Computed values

DFT (PBE) predicts that a neutral oxygen interstitial in ZnCdTe<sub>2</sub> in P3m1 (simulation box of 36 atoms) has a computed width of the largest electronic gap close to E<sub>F</sub> of 0.679 eV and a computed occupied-unoccupied gap of 0.679 eV.
DFT (PBEsol) gives SnSiO<sub>4</sub> in Cmmm a length of lattice vector a of 6.273 Å, a unit-cell parameter b of 6.435 Å, a cell parameter along the c axis of 2.954 Å, a calculated density of 5.871 g/cm³, a ⟨d<sub>NN</sub>⟩ of 1.838 Å and a minimum distance between any two atoms of 1.760 Å.
DFT (PBE) predicts that hcp Zn in P63/mmc has a mean atomic volume of 15.4 Å³/atom. Measurements on it find a volume of 15.21 Å³/atom (diffraction).
DFT (PBEsol) predicts that the K2NiF4-type CrSr<sub>2</sub>O<sub>4</sub> (001) surface (thickness t = 12.5 Å) has a surface energy σ of 0.65 J m⁻².
PBE0@PBE gives the (001) surface of clinopyroxene MgGeO3 in C2/c (5.1 Å film) an E<sub>vac</sub> − E<sub>CBM</sub> of 2.78 eV.
rev-vdW-DF2 predicts that GaInS<sub>2</sub> in Pmn2<sub>1</sub> (remark: doubtful: it includes the strain energy of another functional's geometry) has a formation energy of -0.68 eV atom⁻¹.
DFT (PBE) predicts that a (001) slab of cuprostibite (Cu<sub>2</sub>Sb) (thickness t = 6.1 Å) has a vacuum work function of 4.73 eV.
DFT (PBE) gives the (111) surface of Cs2GeI6 in Fm-3m (13.1 Å film) a vacuum work function of 5.45 eV.
SevenNet-l3i5 (machine-learned potential) gives the MoTiN<sub>2</sub> (10-10) surface in P-3m1 (thickness t = 4.9 Å) a surface energy σ of 1.07 J m⁻².
PET-OMAD-S (machine-learned potential) predicts that the PbSi<sub>5</sub> (11-20) surface in P3m1 (thickness t = 4.0 Å) has a surface energy σ of 0.86 J m⁻².
DFT (PBEsol) predicts that a neutral vacant arsenic site (3-fold site) in InBAs<sub>2</sub> in P3m1 (36-atom supercell, referenced to the pure elements) has a defect formation energy of -0.70 eV.
DFT (PBEsol) gives Ni substituting for Au in hcp Au in P63/mmc (1 in 36) a DOS near E<sub>F</sub> (about ±0.4 eV) of 0.385 states/eV per atom.
DFT (PBE) predicts that the Ga<sub>2</sub>CS (11-20) surface in R3m (thickness t = 3.5 Å) has a computed VBM–CBM gap of 1.54 eV.
r2SCAN+D3(BJ) gives a neutral Ga-on-Se antisite (site 1 of 2) in GaSe in P-6m2 (32-atom cell, Ga-rich) (remark: doubtful: it includes the strain energy of another functional's geometry) a defect formation energy of 1.83 eV.
PBEsol+D3(BJ) predicts that the (11-20) surface of wurtzite GaP in P63mc (5.8 Å film) (remark: doubtful: it includes the strain energy of another functional's geometry) has a surface energy σ of 1.12 J m⁻². Experiment gives GaP (F-43m) a surface energy of 0.94 J/m² ((110) face, fracture energy, fracture experiments).
HSE06+D3(BJ)-ATM predicts that HfSiO<sub>4</sub> in Cmmm has a computed width of the largest electronic gap close to E<sub>F</sub> of 3.540 eV and a computed occupied-unoccupied gap of 3.540 eV. Measurements on HfSiO4 (amorphous) find a band gap of 6.0 eV.